Simulation summary

FeRhIr (Cmmm) by r²SCAN → largest atomic moment 3.20 μB, magnetisation 0.00 T, size of the spin polarisation at Fermi level 0.0 %, lead of parallel spins over the best other order -55.9 meV per magnetic atom
Fe2Si (P-3m1) by PBE → largest atomic moment 2.60 μB, magnetisation 0.00 T, size of the spin polarisation at Fermi level 0.0 %, lead of parallel spins over the best other order -10 meV per magnetic atom
WF4 (#139) by r2SCAN+U → largest atomic moment 0.87 μB, magnetisation 0.00 T, lead of parallel spins over the best other order -43 meV per magnetic atom
RbMo3O8 (#164) by HSE06 → largest atomic moment 1.53 μB, magnetisation 0.00 T, lead of parallel spins over the best other order -31 meV per magnetic atom
CdNi2O3 (#164) by r2SCAN+U → largest atomic moment 1.68 μB, magnetisation 0.00 T, lead of parallel spins over the best other order -75 meV per magnetic atom
Cs2Mn3Se4 (#72) by PBE → largest atomic moment 3.97 μB, magnetisation 0.00 T, lead of parallel spins over the best other order -372 meV per magnetic atom
Ca2FeO3 (C2/m) by r2SCAN+U (remark: the magnetic order is undecided) → largest atomic moment 3.54 μB
CuSiO3 (#51) by r2SCAN+rVV10 → largest atomic moment 0.71 μB, magnetisation 0.00 T, lead of parallel spins over the best other order -2 meV per magnetic atom
Co2MnWO6 (#146) by r2SCAN+U (remark: the magnetic order is undecided) → largest atomic moment 4.11 μB, magnetisation 0.00 T, lead of parallel spins over the best other order -23.3 meV per magnetic atom
Mn3CrO6 (#1) by r2SCAN+U → largest atomic moment 3.84 μB, magnetisation 1.71 T, size of the spin polarisation at Fermi level 100 %, lead of parallel spins over the best other order 7 meV per magnetic atom
FeBe2 (#227) by r²SCAN → largest atomic moment 2.44 μB, magnetisation 0.98 T, size of the spin polarisation at Fermi level 36 %, lead of parallel spins over the best other order 109 meV per magnetic atom; vs measured: FeBe2 (P63/mmc): saturation moment per atom 0.65 μB (magnetization)
Rb3Tl2Gd3O8 (#160) by PBE → largest atomic moment 6.79 μB
Ag3FeCl6 (#146) by r2SCAN+U+rVV10 → largest atomic moment 4.01 μB, magnetisation 0.00 T, lead of parallel spins over the best other order -15 meV per magnetic atom
BaYMn2O6 (#225) by r²SCAN → largest atomic moment 2.97 μB, magnetisation 0.71 T, size of the spin polarisation at Fermi level 100 %, lead of parallel spins over the best other order 19 meV per magnetic atom
Cu2CoCl6 (#58) by r2SCAN+rVV10 → largest atomic moment 2.63 μB, magnetisation 0.32 T
TlFe2S2 (#139) by r²SCAN → largest atomic moment 3.19 μB, magnetisation 0.83 T, size of the spin polarisation at Fermi level 100 %, lead of parallel spins over the best other order 10 meV per magnetic atom
CaNi2Cl6 (#70) by r2SCAN+U → largest atomic moment 1.69 μB, magnetisation 0.23 T, lead of parallel spins over the best other order 2 meV per magnetic atom
MnPt(CN)3 (#12) by PBEsol → largest atomic moment 3.68 μB, magnetisation 0.00 T, lead of parallel spins over the best other order -96 meV per magnetic atom
Mn3CrO8 (#1) by r2SCAN+U → largest atomic moment 2.68 μB, magnetisation 0.00 T, lead of parallel spins over the best other order -13.5 meV per magnetic atom
Ni5Co3O10 (#8) by r2SCAN+U → largest atomic moment 2.82 μB, magnetisation 0.07 T, size of the spin polarisation at Fermi level 61 %, lead of parallel spins over the best other order -78 meV per magnetic atom
CoVSe2 (P-4m2) by r²SCAN → largest atomic moment 1.76 μB, magnetisation 0.00 T, size of the spin polarisation at Fermi level 100 %, lead of parallel spins over the best other order -151 meV per magnetic atom
K3Na2Mn2I9 (#146) by r²SCAN → largest atomic moment 4.43 μB, magnetisation 0.15 T, lead of parallel spins over the best other order 0.0 meV per magnetic atom
TiCoH6 (R-3m) by r²SCAN → largest atomic moment 0.50 μB, magnetisation 0.25 T, size of the spin polarisation at Fermi level 100 %, lead of parallel spins over the best other order 23 meV per magnetic atom
Th3P4-type Np3As4 (I-43d) by PBE → largest atomic moment 3.06 μB, magnetisation 0.69 T, size of the spin polarisation at Fermi level 86 %, lead of parallel spins over the best other order 28 meV per magnetic atom; vs measured: ordered moment 1.7 μB (for Np, 0 K, Mössbauer spectroscopy), saturation moment per atom 0.57 μB (magnetization)